DFT results

## BaAu₂SnS₄ (I222, no. 23)
HSE06 results
cell length a: 6.548 Å
length of lattice vector b: 8.110 Å
lattice parameter c: 8.202 Å
ρ: 5.934 g cm⁻³
mean NN distance: 2.454 Å
minimum atomic pair distance r_min: 2.324 Å
expt.: BaAu2SnS4 (orthorhombic, C2221): density = 6.34 g/cm³ (calculated from lattice parameters)

## ordered Cs₂AuAs₀.₅P₀.₅ (Amm2, no. 38)
PET-OMat-S+D3(BJ) (machine-learned potential) results
Hill shear modulus: 7.62 GPa
Hill-averaged Young's modulus: 20.24 GPa
ω_max(Γ) of the simulation cell: 289.5 cm⁻¹
mixing enthalpy with respect to Cmcm Cs₂AuAs and Cmcm Cs₂AuP: 0.093 meV/atom
Hill-averaged Poisson ratio: 0.329
polycrystalline P-wave velocity: 2.213 km/s

## Zr₃Co₄Ge₂Si₂ (Immm, no. 71), neutral Co antisite on the Ge site (Co_Ge), supercell size: 33 atoms
r²SCAN+rVV10 results
near-Fermi-level density of states (DOS, window half-width ≈ 0.4 eV): 0.712 states/eV per atom

## AgCu₅ (Cmmm, no. 65), (010)-oriented surface, 16.4 Å thick
LDA results
electron work function: 4.67 eV

## Ti₅Te₈ (C2/m, no. 12)
TASK results
near-Fermi-level density of states (DOS, window half-width ≈ 0.4 eV): 0.702 states/eV per atom

## ordered In₀.₆Al₀.₄P₀.₂As₀.₈ (Imm2, no. 44), (100)-oriented surface, 6.2 Å thick
PBEsol results
specific surface energy: 0.71 J m-2

## portlandite CaH₂O₂, neutral O-site vacancy (V_O), supercell size: 45 atoms
r2SCAN results
mean outward NN displacement Δr around the defect: -0.950 Å
maximum host-atom displacement: 0.950 Å

## Ca₃YZr₂N₆, (010)-oriented film, ~10 Å thick ({11-20} of the parent hexagonal lattice)
GAM results
electron work function: 3.76 eV

## SnPtO₄ (C2/m, no. 12)
rVV10 results
reciprocal of the direction-averaged inverse hole effective mass: 2.316 m0
Hill shear modulus: 55.45 GPa
Hill-averaged Young's modulus: 137.7 GPa
Hill-averaged Poisson ratio: 0.241

## Fe₅Mn₂Ni₅ (C2/m, no. 12)
PET-OMat-S (machine-learned potential) results
V/N: 11.2 Å^3/atom

## TaPt₄ (I4/m, no. 87)
r2SCAN results
ρ: 20.49 g cm⁻³
mean NN distance: 2.772 Å
cell length a: 6.300 Å
lattice parameter c: 3.925 Å
avg. distance from Pt to its 12 NNs: 2.806 Å

## Nb₄AgAu₃In₄ (Imm2, no. 44)
r2SCAN results
avg. distance from Ag to its 11 NNs: 2.953 Å

## IrCo₇Ni₂ (C2/m, no. 12), (100)-oriented surface, 12.5 Å thick
PBEsol results
electron work function: 4.51 eV

## Mg₃PdZn (C2/m, no. 12)
r²SCAN+SOC results
near-Fermi-level density of states (DOS, window half-width ≈ 0.2 eV): 0.275 states/eV per atom

## KAuTe (P6₃/mmc, no. 194), Sb replacing Te (Sb_Te), 1-in-8 replacement
r2SCAN results
cell length a: 4.686 Å
lattice parameter c: 9.949 Å
mean dopant-site bond length (CN = 3): 2.630 Å
volume change per atom: 0.421 %

## La₄RuCu₃ (Pmm2, no. 25), Au replacing Cu (Au_Cu) (next to 7 La and 2 Ru), 1-in-12 replacement
r²SCAN+SOC results
remark: doubtful: it includes the strain energy of another functional's geometry
energy of substitution: -1.46 eV

## Nb₂MnSi₂ (P4/mbm, no. 127)
HSE06 results
remark: not the ground state
near-Fermi-level density of states (DOS, window half-width ≈ 0.2 eV): 0.311 states/eV per atom
spin polarization around the Fermi energy: 57.25 %
maximum local spin moment: 3.924 μ_B

## MgIn₂ (C2/c, no. 15), (001)-oriented surface, 13.7 Å thick
r²SCAN+D3(BJ) results
calculated E_gap: 0.00 eV

## Y₄Ag (I4/mmm, no. 139)
r2SCAN results
ΔH_f: -0.10 eV/atom

## CaRhGe₃ (I4mm, no. 107), Zr replacing Ca (Zr_Ca), 1-in-5 replacement
rMS-RPBEl results
remark: doubtful: it includes the strain energy of another functional's geometry
energy of substitution: 0.69 eV

## YbIr (Pm-3m)
PBEsol results
remark: doubtful
near-Fermi-level density of states (DOS, window half-width ≈ 0.2 eV): 4.250 states/eV per atom

## NaCl-type magnesium selenide, Pt replacing Mg (Pt_Mg), 1-in-16 replacement
HSEsol results
calculated widest band gap in the vicinity of the Fermi level: 1.614 eV
calculated HOMO-LUMO gap: 1.614 eV
expt.: undoped MgSe (zinc blende, F-43m): band gap = 4.05 eV (300 K)

## Zr₂RhNiCu₂In₂ (P4̄m2, no. 115), neutral In antisite on the Ni site (In_Ni), 32-atom simulation cell, with respect to the elemental phases
HSE06 results
remark: doubtful: it includes the strain energy of another functional's geometry
energy of formation: 1.02 eV

## PdCuBr6 (C2/m), sheet, 1 layer
HSE12 results
IP: 7.28 eV

## IrPTe (Pmn21)
SOGGA results
bulk modulus: 172 GPa

## niobium diarsenide (C2/m, no. 12)
r2SCAN results
cell length a: 9.371 Å
length of lattice vector b: 3.416 Å
lattice parameter c: 7.835 Å
ρ: 7.386 g cm⁻³
mean NN distance: 2.608 Å
conventional-cell β: 119.5 deg
expt.: a = 9.356, b = 3.383, c = 7.797 Å (powder X-ray diffraction, on the paper's own axes), density = 7.41 g/cm³ (monoclinic)

## SrCrNiP2 (I-4m2), Co substituting for Cr, 1 in 5
v2-sregTM results
near-Fermi-level density of states (DOS, window half-width ≈ 0.4 eV): 0.569 states/eV per atom

## WCr₃Al₂C₂ (P3m1, no. 156)
PBEsol+DMFT results
largest persistent d-electron local moment in the paramagnet: 0.496 μ_B
max. instantaneous d moment: 1.989 μ_B
quasiparticle mass renormalisation: 1.346

## Ru3CuAl6 (Amm2)
vdW-DF3-opt2 results
near-Fermi-level density of states (DOS, window half-width ≈ 0.4 eV): 0.342 states/eV per atom

## Ba₃RuFe₂O₉ (P3̄m1, no. 164), Os replacing Fe (Os_Fe), 1-in-4 replacement
r2SCAN results
remark: doubtful
spin polarization around the Fermi energy: 33.47 %
total spin moment m_s of the cell: 22.88 μ_B

## GaAl₂N₂P (P3m1, no. 156), (112̄0)-oriented surface, 8.3 Å thick
HSE06 results
remark: doubtful: it includes the strain energy of another functional's geometry
specific surface energy: 0.69 J m-2

## TaSnPt₂Se₈ (Pm, no. 6), neutral native Ta interstitial (Taᵢ), supercell size: 24 atoms
TM results
near-Fermi-level density of states (DOS, window half-width ≈ 0.4 eV): 0.369 states/eV per atom